[HSE] wurtzite InN [P63mc] (remark: of the electrons alone, at long wavelengths): refractive index = 2.68, birefringence = 0.0370; vs observed: refractive index 2.9 (wurtzite, 300 K)
[r2SCANh] uranium trialuminide [Pm-3m, No. 221] (remark: in its own antiferromagnetic order): net magnetic moment = 0.00 μB/atom
[OFR2] orthorhombic GeS [Pnma]: lattice constant a = 10.436 Å, lattice constant b = 3.607 Å, lattice constant c = 4.380 Å; vs observed: a = 10.47, b = 3.641, c = 4.297 Å (diffraction, on the paper's own axes)
[vdW-DF2] PbFCl-type barium fluorochloride: isotropic shear modulus = 19.0 GPa, isotropic Young's modulus = 49.7 GPa, isotropic Poisson's ratio = 0.308, elastic constant C11 = 70.5 GPa, elastic constant C12 = 24.3 GPa, elastic constant C13 = 34.1 GPa; vs observed: C11 71.9 GPa (sound velocities), C12 28.2 GPa (sound velocities), C13 31.9 GPa (sound velocities)
[PET-MAD (a learned potential that was trained on r2SCAN), at its own relaxed structure and not DFT's] MnP-type palladium monogermanide: formation energy = -0.41 eV/atom
[SCAN] NaCl-type strontium oxide: lattice constant a = 5.142 Å; vs observed: a = 5.16 Å (powder, X-ray diffraction)
[PBE0] RbSb [P212121, No. 19], on the r2SCAN+rVV10 structure: calculated band gap = 1.76 eV; vs observed: band gap 0.88 eV
[HSE06+D3] kagome-staircase nickel orthovanadate (remark: D3 may have made this false): calculated least direct gap = 4.13 eV; vs observed: band gap 2.35 eV (Kagome staircase, commensurate antiferromagnetic state, single crystal, 1.6 K, optical absorption)
[r2SCAN0] Th3P4-type La3Se4: net magnetic moment = 0.00 μB/atom
[r2SCAN+rVV10] lanthanum copper oxytelluride [P4/nmm, No. 129]: formation energy = -2.11 eV/atom
[LAK] trirutile nickel tantalate: formation energy = -2.84 eV/atom
[r2SCANh] Mg3Sb2 [P-3m1], on the r2SCAN+rVV10 structure: calculated least direct gap = 2.18 eV